Relaxed structures from a DFT study of interstitial Zn in ZrSiO4 (I41/amd)

They can include metastable forms and reference structures, such as a clean host or a free molecule. Learned potentials proposed many of the starting structures, and made any amorphous part.

A periodic cell (O64Si16ZnZr16, charge +2), relaxed in r2SCAN with forces of up to 0.45 eV/Å left:
97
Lattice="6.6226 -6.6226 5.988 6.6226 6.6226 5.988 -6.6226 -6.6226 5.988" pbc="T T T"
Zn 1.581 0.074 2.214
O -1.21 -1.697 2.64
O 1.234 -1.727 2.71
Si -0.049 -1.702 3.764
Zr 3.412 1.734 3.803
O 3.266 -0.436 4.104
O 3.372 -2.882 4.169
O -0.026 -2.892 4.837
O -0.001 -0.422 4.756
Zr 0.014 -4.981 5.236
Si 3.304 -1.636 5.224
O -2.075 -4.939 5.636
O 2.1 1.656 5.629
O -4.547 -4.972 5.726
O 2.098 -4.967 5.663
O 4.54 -4.991 5.67
O 4.536 1.667 5.674
O 2.078 -1.655 6.286
O 4.526 -1.599 6.29
Si 3.313 -4.963 6.741
Si -3.262 -4.916 6.712
Zr 6.616 -1.615 6.72
Si 3.296 1.657 6.738
Zr 6.536 4.861 6.673
Zr -0.004 -1.66 6.751
O 6.527 -3.691 7.112
O 6.633 2.862 7.149
O -0.012 -6.193 7.159
O 6.556 -6.149 7.233
O 0 -3.749 7.168
O 6.627 0.443 7.155
O -3.229 -6.199 7.767
O 3.322 -6.18 7.816
O -3.27 -3.756 7.836
O 3.312 -3.737 7.805
O 3.294 0.439 7.807
O 3.298 2.882 7.799
Zr -3.129 -8.463 8.232
Zr 3.305 -8.272 8.247
Si 0.005 -4.972 8.226
Si 6.464 -4.812 8.232
Zr 3.305 -1.651 8.231
Si 6.627 1.648 8.238
O 1.246 -8.268 8.647
O 7.834 -1.667 8.647
O -1.163 -8.285 8.652
O 5.391 -1.658 8.661
O -1.229 -1.645 8.663
O 1.216 -1.64 8.655
O 7.804 -4.919 9.223
O -1.209 -4.978 9.314
O 1.212 -4.973 9.307
O 5.403 1.653 9.294
O 7.848 1.666 9.305
O 5.346 -4.871 9.354
Si 0.054 -8.276 9.733
Zr 3.269 -4.961 9.745
Si 6.618 -1.659 9.724
Si -0.004 -1.642 9.722
Zr 3.316 1.658 9.712
Zr 9.931 1.623 9.751
O 3.311 -9.504 10.155
O 3.321 -7.058 10.156
O 3.251 -2.868 10.176
O 9.927 -2.861 10.161
O 3.311 -0.424 10.178
O 9.921 -0.435 10.152
O 0.023 -9.497 10.786
O 0.015 -7.052 10.791
O -0.013 -2.88 10.789
O 6.648 -2.888 10.792
O -0.003 -0.449 10.833
O 6.621 -0.444 10.801
Zr -0.011 -11.565 11.185
Si 3.313 -8.281 11.226
Zr 0.017 -4.986 11.225
Si 3.29 -1.647 11.243
Si 9.912 -1.639 11.225
Zr 6.595 -4.96 11.269
O 2.083 -4.982 11.661
O 4.527 -4.99 11.666
O 2.091 -8.29 12.296
O 4.535 -8.28 12.297
O 4.538 -1.717 12.296
O 11.135 -1.655 12.289
O 8.711 -1.645 12.301
O 2.086 -1.6 12.36
Si 3.308 -5.02 12.721
Zr 6.652 -1.655 12.699
O 6.63 -6.185 13.138
O 6.629 -3.748 13.153
O 3.298 -6.213 13.805
O 3.315 -3.803 13.801
Zr 3.304 -8.27 14.206
Si 6.628 -4.974 14.221
O 5.402 -4.973 15.289
O 7.839 -4.975 15.304

A periodic cell (O64Si16ZnZr16, charge +1, atomic moments summing to 0.8 μB), relaxed in r2SCAN with forces of up to 0.32 eV/Å left:
97
Lattice="6.6226 -6.6226 5.988 6.6226 6.6226 5.988 -6.6226 -6.6226 5.988" pbc="T T T"
O -1.212 -1.682 2.671
O 1.226 -1.688 2.683
Si 0.001 -1.712 3.744
Zr 3.319 1.654 3.748
O 3.331 -2.877 4.146
O 3.319 -0.446 4.176
O -0.008 -2.918 4.818
O -0.019 -0.526 4.83
Zr 0.002 -4.947 5.241
Si 3.32 -1.671 5.241
O -4.531 -4.982 5.675
O -2.092 -4.997 5.668
O 4.533 -4.951 5.676
O 2.099 -4.945 5.679
O 2.173 1.711 5.656
O 4.568 1.658 5.671
O 2.102 -1.684 6.313
O 4.536 -1.673 6.319
Si -3.31 -4.983 6.742
Zr 0.002 -1.652 6.742
Zr 6.636 -1.654 6.735
Si 3.359 1.663 6.743
Zr 6.608 4.97 6.746
Si 3.318 -4.954 6.75
O 0.027 -6.154 7.176
O 6.591 -6.187 7.165
O -0.015 -3.727 7.167
O 6.622 -3.741 7.173
O 6.621 0.433 7.172
O 6.626 2.876 7.168
O -3.289 -6.206 7.815
O 3.307 -6.194 7.807
O -3.306 -3.764 7.813
O 3.328 0.432 7.794
O 3.344 2.873 7.825
O 3.319 -3.754 7.852
Si 6.608 -4.967 8.238
Si -0.003 -4.932 8.243
Zr 3.327 -1.644 8.204
Si 6.625 1.657 8.24
Zr -3.327 -8.267 8.266
Zr 3.347 -8.301 8.25
O -1.205 -8.256 8.632
O 7.86 -1.62 8.636
O 1.237 -8.263 8.677
O 1.254 -1.696 8.679
O -1.201 -1.636 8.661
O 5.408 -1.637 8.702
O -1.222 -4.961 9.305
O 5.391 -4.961 9.32
O 7.864 -5.01 9.272
O 1.221 -4.946 9.302
O 5.406 1.64 9.312
O 7.854 1.686 9.305
Si -0.007 -8.277 9.735
Zr 3.277 -5.063 9.71
Si 0.017 -1.652 9.734
Si 6.672 -1.593 9.725
Zr 3.311 1.677 9.725
Zr 9.937 1.636 9.758
O 3.29 -7.102 10.132
O 3.244 -0.416 10.108
O 3.333 -9.513 10.169
O 9.958 -2.873 10.151
O 9.947 -0.435 10.193
O 3.372 -2.896 10.291
O -0.013 -9.5 10.798
O -0.009 -7.057 10.803
O 0.009 -2.869 10.81
O 6.753 -2.8 10.808
O 0.019 -0.43 10.802
O 6.672 -0.393 10.818
Zr 0.004 -11.591 11.231
Si 3.317 -8.297 11.239
Zr 6.756 -5.1 11.201
Zr -0.021 -4.962 11.23
Si 9.968 -1.667 11.234
Si 3.216 -1.548 11.224
O 2.032 -5.015 11.648
Zn 4.937 -3.374 11.631
O 4.423 -5.269 11.694
O 2.092 -8.291 12.294
O 4.527 -8.28 12.319
O 8.767 -1.657 12.332
O 11.173 -1.672 12.311
O 2.069 -1.596 12.331
O 4.525 -1.57 12.253
Si 3.194 -5.091 12.759
Zr 6.77 -1.546 12.773
O 6.698 -6.189 13.175
O 6.587 -3.699 13.175
O 3.363 -3.754 13.684
O 3.198 -6.226 13.884
Zr 3.327 -8.31 14.235
Si 6.626 -4.952 14.225
O 5.392 -4.988 15.283
O 7.844 -4.926 15.298

A periodic cell (O64Si16ZnZr16, charge +1, atomic moments summing to 0.8 μB), relaxed in r2SCAN with forces of up to 0.17 eV/Å left:
97
Lattice="6.6226 -6.6226 5.988 6.6226 6.6226 5.988 -6.6226 -6.6226 5.988" pbc="T T T"
O -1.166 -1.665 2.641
O 1.247 -1.631 2.68
Si 0.028 -1.648 3.749
Zr 3.294 1.663 3.736
O 3.334 -2.868 4.175
O 3.353 -0.43 4.166
O 0.016 -2.873 4.807
O 0.011 -0.439 4.83
Zr 0.004 -4.954 5.237
Si 3.333 -1.647 5.239
O -4.524 -4.961 5.661
O -2.078 -4.966 5.676
O 2.094 -4.97 5.661
O 4.541 -4.982 5.665
O 2.071 1.647 5.662
O 4.493 1.683 5.674
O 2.115 -1.643 6.309
O 4.551 -1.637 6.319
Si -3.307 -4.958 6.736
Si 3.315 -4.976 6.731
Si 3.27 1.658 6.743
Zr 6.6 -1.662 6.764
Zr 0.051 -1.643 6.751
Zr 6.652 5.011 6.752
O 6.613 0.456 7.127
O -0.009 -6.18 7.194
O 6.655 -6.169 7.155
O 0.005 -3.732 7.15
O 6.663 -3.729 7.166
O 6.593 2.899 7.172
O -3.293 -6.174 7.811
O 3.314 -6.188 7.816
O -3.352 -3.723 7.794
O 3.335 -3.72 7.763
O 3.304 0.436 7.802
O 3.296 2.882 7.799
Zr -3.312 -8.269 8.226
Zr 3.392 -8.3 8.211
Si 6.679 -4.956 8.227
Si -0.031 -4.931 8.237
Zr 3.32 -1.642 8.237
Si 6.628 1.654 8.229
O -1.218 -8.329 8.608
O 7.857 -1.634 8.62
O -1.209 -1.631 8.695
O 1.23 -1.626 8.657
O 5.423 -1.647 8.66
O 1.271 -8.2 8.797
O 5.494 -4.976 9.312
O 7.887 -4.969 9.299
O -1.26 -4.895 9.305
O 1.154 -4.885 9.34
O 5.413 1.638 9.302
O 7.855 1.661 9.288
Si -0.07 -8.342 9.715
Zr 3.432 -4.843 9.68
Si 0.021 -1.605 9.735
Si 6.653 -1.643 9.723
Zr 3.319 1.629 9.722
Zr 9.941 1.667 9.734
O 3.396 -9.576 10.145
O 3.279 -2.8 10.14
O 3.646 -7.182 10.182
O 9.927 -2.862 10.165
O 3.319 -0.405 10.16
O 9.93 -0.429 10.162
Zn 1.777 -6.672 10.49
O -0.046 -9.5 10.823
O -0.098 -7.053 10.762
O 6.66 -2.862 10.793
O 0.01 -2.812 10.827
O 0.03 -0.401 10.81
O 6.656 -0.429 10.801
Zr 0.01 -11.587 11.225
Si 3.485 -8.419 11.246
Zr 6.623 -4.962 11.228
Si 3.317 -1.617 11.232
Si 9.934 -1.644 11.239
Zr -0.124 -4.809 11.258
O 2.048 -4.975 11.709
O 4.534 -4.909 11.667
O 2.119 -8.189 12.135
O 2.106 -1.631 12.313
O 4.548 -1.636 12.282
O 8.729 -1.645 12.332
O 11.171 -1.647 12.296
O 4.59 -8.405 12.393
Si 3.318 -4.953 12.737
Zr 6.629 -1.636 12.696
O 6.61 -6.167 13.15
O 6.659 -3.712 13.161
O 3.341 -6.195 13.784
O 3.306 -3.736 13.806
Si 6.625 -4.945 14.219
Zr 3.347 -8.268 14.257
O 5.405 -4.946 15.291
O 7.844 -4.95 15.292

A periodic cell (O64Si16ZnZr16), relaxed in r2SCAN with forces of up to 0.20 eV/Å left:
97
Lattice="6.6226 -6.6226 5.988 6.6226 6.6226 5.988 -6.6226 -6.6226 5.988" pbc="T T T"
O -1.206 -1.648 2.672
O 1.229 -1.612 2.676
Zr 3.233 1.617 3.606
Si -0.001 -1.626 3.752
O 3.33 -2.83 4.101
O 3.336 -0.432 4.166
O -0.038 -2.842 4.811
O -0.009 -0.409 4.814
Zr 0.014 -4.919 5.216
Si 3.312 -1.66 5.228
Zn 4.539 3.643 5.251
O -4.552 -5.017 5.613
O -2.094 -5.03 5.616
O 4.566 -4.765 5.634
O 2.017 -4.662 5.624
O 2.083 1.619 5.637
O 4.538 1.713 5.698
O 2.084 -1.67 6.287
O 4.534 -1.669 6.3
Si 3.272 -5.147 6.651
Si -3.325 -5.01 6.66
Zr -0.012 -1.642 6.732
Si 3.258 1.611 6.74
Zr 6.624 -1.658 6.752
Zr 6.699 5.06 6.797
O 6.626 0.463 7.137
O 6.595 2.917 7.12
O 0.046 -6.161 7.157
O 6.57 -6.148 7.159
O -0.077 -3.719 7.18
O 6.642 -3.717 7.159
O -3.342 -6.223 7.747
O -3.327 -3.787 7.698
O 3.294 -3.838 7.771
O 3.297 0.393 7.79
O 3.304 2.868 7.777
O 3.331 -6.177 8.024
Zr -3.279 -8.285 8.218
Si -0.018 -4.947 8.233
Si 6.584 -4.927 8.224
Zr 3.318 -1.768 8.193
Si 6.608 1.695 8.201
Zr 3.296 -8.295 8.353
O -1.208 -8.254 8.643
O 7.82 -1.632 8.633
O 1.219 -8.28 8.687
O 1.233 -1.681 8.662
O -1.214 -1.594 8.666
O 5.399 -1.644 8.667
O -1.235 -5 9.311
O 7.808 -4.994 9.275
O 1.194 -4.932 9.324
O 5.404 -4.907 9.324
O 5.392 1.675 9.267
O 7.836 1.711 9.255
Si -0.009 -8.277 9.731
Zr 3.323 -4.971 9.725
Si 0.015 -1.599 9.711
Si 6.634 -1.632 9.731
Zr 3.305 1.607 9.708
Zr 9.923 1.723 9.682
O 9.854 -3.012 9.949
O 3.317 -2.887 10.14
O 3.307 -0.458 10.129
O 9.912 -0.431 10.052
O 3.316 -9.531 10.183
O 3.302 -7.088 10.232
O 0.005 -9.483 10.797
O -0.009 -7.06 10.805
O -0.122 -2.855 10.78
O 6.637 -2.851 10.802
O 0.039 -0.42 10.817
O 6.678 -0.406 10.796
Zr -0.036 -11.543 11.202
Zr 0.076 -5.04 11.209
Zr 6.619 -4.944 11.223
Si 3.33 -1.664 11.205
Si 3.308 -8.319 11.276
O 2.096 -4.951 11.655
O 4.542 -4.969 11.655
Si 9.824 -0.579 11.664
O 2.071 -8.309 12.315
O 4.532 -8.307 12.33
O 2.098 -1.684 12.274
O 4.545 -1.646 12.278
O 11.157 -1.445 12.343
O 8.732 -1.599 12.365
Si 3.327 -4.982 12.72
Zr 6.653 -1.638 12.717
O 6.635 -6.177 13.139
O 6.631 -3.728 13.136
O 3.298 -6.188 13.784
O 3.323 -3.738 13.768
Si 6.623 -4.954 14.2
Zr 3.292 -8.326 14.264
O 5.399 -4.954 15.262
O 7.841 -4.948 15.265

A periodic cell (O64Si16ZnZr16), relaxed in r2SCAN with forces of up to 0.27 eV/Å left:
97
Lattice="6.6226 -6.6226 5.988 6.6226 6.6226 5.988 -6.6226 -6.6226 5.988" pbc="T T T"
O 1.215 -1.63 2.646
O -1.226 -1.731 2.67
Si 0.02 -1.661 3.743
Zr 3.314 1.651 3.766
O 3.314 -2.882 4.154
O 3.31 -0.452 4.155
O 0.052 -2.884 4.799
O -0.016 -0.436 4.795
Si 3.321 -1.664 5.232
Zr 0.047 -4.962 5.256
O -2.072 -4.947 5.636
O 2.095 1.646 5.56
O 2.113 -4.968 5.676
O 4.555 -4.963 5.65
O -4.516 -4.949 5.722
O 4.484 1.658 5.696
O 2.108 -1.662 6.312
O 4.553 -1.685 6.287
Si -3.262 -4.958 6.744
Si 3.332 -4.954 6.724
Zr 6.643 -1.693 6.717
Zr 0.025 -1.604 6.743
Zr 6.686 5.039 6.698
Si 3.148 1.74 6.826
O -0.017 -6.175 7.147
O 6.722 0.393 7.137
O 6.615 -6.189 7.167
O 0.02 -3.727 7.167
O 6.628 -3.746 7.157
O 6.675 2.836 7.212
O -3.276 -6.188 7.805
O 3.337 -6.181 7.799
O -3.249 -3.74 7.818
O 3.341 -3.747 7.806
O 3.348 0.415 7.801
Zn 4.808 3.066 7.849
Zr -3.307 -8.274 8.225
Zr 3.144 -8.213 8.238
Si 0.005 -4.959 8.225
Si 6.629 -4.957 8.23
Zr 3.333 -1.646 8.216
Si 6.807 1.537 8.257
O 1.136 -8.213 8.628
O -1.193 -1.645 8.634
O 5.431 -1.649 8.628
O 7.874 -1.644 8.65
O -1.264 -8.277 8.664
O 1.242 -1.66 8.687
O -1.206 -4.969 9.313
O 1.228 -4.989 9.296
O 5.404 -4.973 9.288
O 7.853 -4.96 9.276
O 5.528 1.62 9.282
O 7.99 1.601 9.315
Si -0.053 -8.278 9.728
Zr 3.317 -4.963 9.728
Si 0.002 -1.674 9.733
Si 6.643 -1.645 9.707
Zr 3.201 1.597 9.733
Zr 10.108 1.664 9.687
O 3.258 -9.512 10.097
O 3.272 -7.077 10.135
O 9.958 -2.857 10.149
O 3.374 -0.458 10.146
O 3.328 -2.89 10.152
O 10.002 -0.422 10.152
O 0.056 -9.509 10.775
O -0.036 -7.07 10.802
O 0.006 -2.901 10.81
O 6.626 -2.869 10.763
O 6.636 -0.431 10.785
O -0.096 -0.498 10.856
Zr 0.009 -11.62 11.219
Si 3.317 -8.306 11.203
Zr -0.029 -4.999 11.2
Zr 6.614 -4.954 11.221
Si 3.332 -1.669 11.211
Si 9.961 -1.642 11.219
O 4.512 -5.014 11.598
O 2.077 -4.965 11.658
O 2.114 -8.304 12.291
O 4.557 -8.299 12.251
O 11.166 -1.668 12.322
O 2.098 -1.646 12.266
O 4.528 -1.642 12.293
O 8.721 -1.644 12.28
Si 3.328 -4.972 12.702
Zr 6.582 -1.673 12.683
O 6.779 -6.134 13.123
O 6.434 -3.715 13.068
O 3.378 -6.19 13.776
O 3.328 -3.74 13.76
O 8.656 -4.122 13.905
Zr 3.338 -8.282 14.207
Si 6.945 -4.863 14.188
O 5.556 -4.848 15.235
O 7.799 -5.399 15.541

A periodic cell (O64Si16ZnZr16, charge -2), relaxed in r2SCAN with forces of up to 0.19 eV/Å left:
97
Lattice="6.6226 -6.6226 5.988 6.6226 6.6226 5.988 -6.6226 -6.6226 5.988" pbc="T T T"
O -1.228 -1.657 2.646
O 1.21 -1.637 2.701
Si -0.034 -1.601 3.734
Zr 3.308 1.717 3.692
O 3.519 -2.905 3.94
O 3.339 -0.4 4.061
O -0.076 -2.799 4.825
O -0.028 -0.387 4.807
Zr 0.169 -4.976 5.264
Zn 2.21 -3.153 5.325
O 4.602 1.931 5.645
O -4.534 -4.979 5.673
O 4.493 -5.018 5.663
O -2.061 -4.947 5.662
Si 3.407 -0.609 5.667
O 2.049 1.821 5.655
O 2.052 -5.857 5.853
O 2.078 -1.471 6.301
O 4.504 -1.627 6.384
Si 3.227 -5.139 6.709
Si -3.286 -4.988 6.716
Zr 6.588 -1.661 6.735
Si 3.35 1.433 6.667
Zr 6.636 4.959 6.745
Zr -0.06 -1.612 6.762
O 6.602 -3.748 7.144
O -0.122 -6.192 7.196
O 6.615 -6.19 7.159
O 0.036 -3.727 7.18
O 6.566 0.437 7.155
O 6.694 2.878 7.184
O -3.292 -6.191 7.793
O 3.214 -3.844 7.778
O -3.312 -3.749 7.783
O 3.356 2.738 7.796
O 3.459 -6.267 7.899
O 3.292 0.403 8.039
Zr 3.316 -8.413 8.204
Si -0.02 -4.963 8.233
Si 6.612 -4.964 8.219
Si 6.633 1.648 8.242
Zr -3.272 -8.343 8.289
Zr 3.318 -1.73 8.336
O -1.169 -8.247 8.618
O 7.82 -1.644 8.647
O 1.243 -8.267 8.682
O -1.205 -1.667 8.65
O 1.223 -1.658 8.66
O 5.396 -1.703 8.683
O 1.208 -5.019 9.289
O 7.844 -4.954 9.27
O -1.23 -4.903 9.302
O 5.413 -4.927 9.301
O 7.878 1.576 9.279
O 5.45 1.665 9.335
Si -0.004 -8.271 9.73
Zr 3.321 -5.057 9.702
Si 6.619 -1.659 9.74
Si 0.009 -1.648 9.733
Zr 9.958 1.659 9.693
Zr 3.354 1.621 9.753
O 3.312 -9.526 10.148
O 9.898 -2.863 10.099
O 10.019 -0.501 10.09
O 3.314 -7.104 10.172
O 3.3 -2.939 10.176
O 3.324 -0.505 10.234
O -0.014 -9.492 10.8
O -0.068 -7.053 10.807
O 0.047 -2.861 10.799
O 6.624 -2.878 10.798
O 6.592 -0.462 10.813
O 0.008 -0.433 10.801
Zr -0.022 -11.587 11.223
Si 3.291 -8.318 11.227
Zr -0.018 -4.938 11.216
Zr 6.649 -4.922 11.229
Si 9.935 -1.674 11.214
Si 3.315 -1.731 11.278
O 2.083 -5.042 11.618
O 4.54 -5.027 11.625
O 2.062 -8.312 12.283
O 4.509 -8.295 12.307
O 8.737 -1.82 12.309
O 2.081 -1.704 12.321
O 4.548 -1.744 12.316
O 11.169 -1.68 12.27
Si 3.309 -5.025 12.676
Zr 6.634 -1.633 12.726
O 6.657 -6.173 13.162
O 6.596 -3.73 13.167
O 3.31 -6.241 13.745
O 3.295 -3.799 13.708
Zr 3.296 -8.283 14.225
Si 6.65 -4.947 14.231
O 5.428 -5.001 15.291
O 7.845 -4.937 15.322

A periodic cell (O64Si16ZnZr16), relaxed in r2SCAN with forces of up to 0.26 eV/Å left:
97
Lattice="6.6226 -6.6226 5.988 6.6226 6.6226 5.988 -6.6226 -6.6226 5.988" pbc="T T T"
O -1.233 -1.71 2.684
O 1.216 -1.63 2.692
Si -0.014 -1.632 3.733
Zr 3.323 1.691 3.709
O 3.388 -3.041 3.973
O 3.337 -0.461 4.073
O 0.12 -2.885 4.809
O -0.036 -0.451 4.836
Zr -0.076 -5.071 5.231
Zn 2.088 -3.012 5.273
O 4.539 -5.034 5.65
O 2.056 1.821 5.644
O 4.604 1.93 5.632
O -4.543 -5.001 5.677
O -2.096 -4.982 5.679
O 2.085 -4.942 5.71
Si 3.424 -0.611 5.686
O 4.514 -1.634 6.386
O 2.087 -1.472 6.365
Si -3.327 -5.013 6.742
Zr 6.591 -1.668 6.739
Si 3.352 1.443 6.66
Zr 6.633 4.946 6.744
Si 3.365 -5.042 6.753
Zr -0.077 -1.591 6.807
O -0.003 -6.19 7.149
O 0.031 -3.736 7.131
O 6.614 -6.209 7.162
O 6.617 -3.76 7.158
O 6.573 0.431 7.168
O 6.698 2.871 7.189
O 3.324 -6.262 7.801
O -3.301 -6.218 7.806
O -3.324 -3.769 7.791
O 3.317 -3.787 7.792
O 3.33 2.752 7.78
O 3.288 0.415 8.036
Zr 3.305 -8.423 8.205
Si 0.016 -4.959 8.212
Si 6.622 -4.985 8.222
Si 6.64 1.645 8.244
Zr -3.289 -8.359 8.286
Zr 3.327 -1.703 8.361
O -1.197 -8.288 8.645
O 1.225 -8.296 8.678
O 1.206 -1.678 8.671
O 5.402 -1.689 8.697
O 7.831 -1.662 8.651
O -1.23 -1.645 8.675
O 1.231 -4.979 9.279
O 5.404 -4.979 9.287
O 7.846 -4.984 9.285
O -1.214 -4.941 9.264
O 7.858 1.595 9.322
O 5.428 1.661 9.336
Zr 10.013 1.586 9.602
Si -0.01 -8.286 9.743
Zr 3.319 -5.049 9.72
Si 6.631 -1.685 9.74
Zr 3.3 1.621 9.734
Si -0.001 -1.656 9.75
O 3.317 -7.112 10.141
O 9.914 -2.861 10.098
O 3.304 -9.541 10.153
O 3.306 -2.938 10.193
O 3.322 -0.496 10.243
O 9.909 -0.461 10.166
O -0.012 -9.504 10.814
O -0.056 -7.059 10.806
O 0.038 -2.873 10.808
O 6.619 -2.891 10.807
O 6.632 -0.469 10.815
O 0.008 -0.44 10.813
Zr 0.001 -11.595 11.229
Si 3.292 -8.317 11.216
Zr 6.658 -4.953 11.215
Zr -0.015 -4.949 11.216
Si 9.934 -1.692 11.224
Si 3.315 -1.727 11.288
O 2.093 -5.059 11.616
O 4.552 -5.048 11.61
O 2.077 -8.3 12.29
O 4.525 -8.338 12.285
O 2.091 -1.715 12.34
O 4.553 -1.717 12.324
O 8.714 -1.701 12.298
O 11.161 -1.7 12.285
Si 3.325 -5.04 12.659
Zr 6.624 -1.687 12.751
O 6.672 -6.178 13.158
O 6.605 -3.747 13.157
O 3.341 -6.254 13.746
O 3.331 -3.817 13.697
Zr 3.28 -8.312 14.217
Si 6.661 -4.957 14.222
O 5.436 -5.022 15.273
O 7.842 -4.939 15.322

A periodic cell (O64Si16ZnZr16, charge +2), relaxed in r2SCAN with forces of up to 0.41 eV/Å left:
97
Lattice="6.6226 -6.6226 5.988 6.6226 6.6226 5.988 -6.6226 -6.6226 5.988" pbc="T T T"
Zn 1.578 0.064 2.31
O -1.214 -1.699 2.64
O 1.226 -1.755 2.71
Si -0.057 -1.711 3.766
Zr 3.417 1.746 3.804
O 3.245 -0.432 4.102
O 3.38 -2.88 4.166
O 0.01 -0.42 4.744
O -0.04 -2.895 4.843
Zr 0.011 -4.983 5.237
Si 3.3 -1.635 5.221
O -2.078 -4.946 5.641
O 2.099 1.66 5.63
O -4.55 -4.966 5.718
O 2.097 -4.963 5.662
O 4.541 -4.999 5.669
O 4.539 1.662 5.673
O 2.075 -1.662 6.285
O 4.523 -1.586 6.286
Si 3.314 -4.964 6.738
Si -3.271 -4.921 6.712
Zr -0.006 -1.663 6.749
Zr 6.614 -1.616 6.719
Si 3.297 1.658 6.736
Zr 6.546 4.869 6.674
O 6.522 -3.691 7.106
O 6.628 2.861 7.147
O -0.011 -6.192 7.157
O 6.581 -6.154 7.249
O 0.001 -3.749 7.171
O 6.632 0.442 7.156
O -3.248 -6.2 7.77
O 3.32 -6.179 7.816
O -3.269 -3.758 7.834
O 3.315 -3.737 7.801
O 3.289 0.441 7.807
O 3.301 2.88 7.799
Zr -3.131 -8.463 8.221
Zr 3.306 -8.271 8.243
Si 0.008 -4.973 8.227
Si 6.468 -4.809 8.229
Zr 3.307 -1.654 8.229
Si 6.627 1.649 8.238
O -1.166 -8.276 8.648
O 1.247 -8.268 8.645
O 7.833 -1.67 8.645
O 5.392 -1.658 8.659
O -1.226 -1.643 8.664
O 1.213 -1.637 8.655
O 7.805 -4.893 9.229
O -1.206 -4.98 9.315
O 1.215 -4.974 9.307
O 5.402 1.651 9.293
O 7.846 1.673 9.306
O 5.348 -4.871 9.351
Si 0.052 -8.275 9.728
Zr 3.273 -4.96 9.741
Si 6.618 -1.659 9.723
Si -0.003 -1.642 9.727
Zr 9.931 1.625 9.75
Zr 3.317 1.659 9.717
O 3.312 -9.503 10.153
O 3.32 -7.059 10.155
O 3.25 -2.869 10.171
O 9.934 -2.858 10.163
O 3.31 -0.425 10.175
O 9.919 -0.433 10.15
O 0.017 -9.495 10.781
O 0.018 -7.053 10.79
O -0.01 -2.883 10.79
O 6.647 -2.885 10.794
O 0.001 -0.445 10.834
O 6.622 -0.442 10.799
Zr -0.01 -11.564 11.19
Si 3.313 -8.282 11.225
Zr 0.022 -4.986 11.225
Si 3.29 -1.649 11.239
Si 9.918 -1.635 11.226
Zr 6.593 -4.954 11.261
O 2.086 -4.982 11.66
O 4.527 -4.993 11.666
O 2.09 -8.293 12.294
O 4.534 -8.274 12.298
O 4.54 -1.718 12.291
O 8.713 -1.644 12.3
O 11.141 -1.649 12.288
O 2.089 -1.61 12.357
Si 3.308 -5.023 12.721
Zr 6.653 -1.654 12.697
O 6.633 -6.184 13.133
O 6.627 -3.747 13.151
O 3.295 -6.217 13.804
O 3.318 -3.805 13.8
Zr 3.303 -8.272 14.207
Si 6.626 -4.973 14.218
O 5.403 -4.979 15.288
O 7.838 -4.975 15.301

A periodic cell (O64Si16ZnZr16), relaxed in r2SCAN with forces of up to 0.24 eV/Å left:
97
Lattice="6.6226 -6.6226 5.988 6.6226 6.6226 5.988 -6.6226 -6.6226 5.988" pbc="T T T"
O -1.223 -1.649 2.689
O 1.19 -2.099 2.781
Si -0.017 -1.739 3.775
Zr 3.373 1.708 3.757
O 3.23 -0.412 4.121
O 3.364 -2.866 4.185
O 0.048 -0.44 4.768
O -0.113 -2.889 4.911
Zr 0.022 -4.967 5.237
Si 3.295 -1.618 5.218
O 4.496 -4.922 5.613
O -2.064 -4.85 5.581
O 2.084 1.679 5.631
O 2.079 -4.953 5.666
O 4.516 1.637 5.664
O -4.529 -4.975 5.831
O 2.078 -1.656 6.298
O 4.521 -1.57 6.287
Si 3.308 -4.953 6.721
Si -3.162 -4.806 6.735
Zr 6.622 -1.592 6.712
Si 3.29 1.665 6.729
Zr -0.008 -1.648 6.756
Zr 6.652 4.891 6.762
O 6.558 -3.634 7.146
O 6.581 2.826 7.127
O -0.004 -6.162 7.164
O 6.288 -6.023 7.156
O -0.017 -3.73 7.193
O 6.651 0.439 7.156
Zn -4.961 -6.49 7.462
O 3.317 -6.162 7.805
O -2.976 -6.019 7.813
O 3.329 -3.731 7.774
O -3.243 -3.63 7.823
O 3.275 0.45 7.811
O 3.297 2.882 7.802
Zr -3.341 -8.355 8.202
Zr 3.32 -8.265 8.23
Si 0.005 -4.952 8.247
Si 6.479 -4.812 8.234
Zr 3.318 -1.652 8.211
Si 6.624 1.648 8.234
O -1.213 -8.251 8.639
O 1.228 -8.25 8.652
O 1.232 -1.657 8.67
O -1.209 -1.57 8.681
O 5.408 -1.605 8.65
O 7.848 -1.63 8.666
O 7.843 -4.979 9.139
O 1.234 -4.952 9.302
O 5.391 1.64 9.28
O 7.83 1.642 9.319
O -1.184 -4.922 9.355
O 5.379 -4.851 9.387
Si -0.001 -8.249 9.71
Zr 3.293 -4.968 9.731
Si 6.624 -1.641 9.73
Zr 3.319 1.65 9.713
Zr 9.926 1.682 9.723
Si 0.016 -1.618 9.751
O 3.327 -7.055 10.143
O 3.428 -2.888 10.055
O 3.285 -9.502 10.169
O 9.933 -2.847 10.175
O 3.262 -0.441 10.202
O 9.933 -0.407 10.174
O -0.002 -9.47 10.781
O 0 -7.029 10.783
O -0.056 -2.866 10.784
O 6.649 -2.879 10.788
O 0.082 -0.411 10.847
O 6.607 -0.432 10.813
Zr -0.062 -11.537 11.211
Si 3.31 -8.263 11.227
Zr 6.612 -4.974 11.247
Zr 0.008 -4.939 11.23
Si 3.327 -1.741 11.194
Si 9.934 -1.627 11.247
O 2.104 -4.982 11.638
O 4.542 -4.98 11.677
O 2.12 -2.115 12.183
O 2.085 -8.253 12.291
O 4.527 -8.228 12.305
O 4.533 -1.646 12.279
O 8.705 -1.628 12.305
O 11.145 -1.629 12.318
Si 3.31 -4.974 12.724
Zr 6.613 -1.641 12.728
O 6.659 -6.172 13.146
O 6.637 -3.739 13.155
O 3.283 -6.184 13.8
O 3.353 -3.795 13.831
Zr 3.314 -8.21 14.242
Si 6.643 -4.957 14.227
O 5.418 -4.984 15.293
O 7.849 -4.943 15.326
